Calculated properties

compound  symmetry  method  atomic volume [Å3/atom]  expt.
Cu10Zn8InSn  I4/mmm  MACE-MPA-0 (machine-learned potential)  14.0  -
Sc2HfGe2  P4/mbm  GGA-PBEsol  19.0  -
thoreaulite (Ta2SnO6)  -  GGA-PBEsol  12.9  Ta2SnO6 (Cc): volume = 12.85 Å³/atom (diffraction)
SrCaPd2O6  Amm2  MACE-MPA-0 (machine-learned potential)  12.2  -
Ca4MnHgO6  C2/m  DFT-LDA  12.6  -
Ga2AlAs3  C2  DFT-LDA  22.1  -
MgV2O5  Cmcm  Hartree-Fock  12.7  -
ZrPtS3Se  P3m1  r2SCAN+D3(BJ)  21.4  -
Ni2CuSn4  R-3m  GGA-PBEsol  18.4  -
Cs2K3CuBi2  R3m  GGA-PBEsol  39.3  -
Pb4S2SeTe  C2/m  PET-OMat-S (machine-learned potential)  29.8  -
PdAu2Sn4  C2/m  GGA-PBEsol  22.6  -
La3AgAu  Cmcm  BEEF-vdW  30.1  -
In6AlGa3P10  Pm  GFN1-xTB (tight binding)  24.5  -
CaZnSi2N4  I-4  WC  11.2  -
NaGaSe2  I-42d  HSE  26.7  -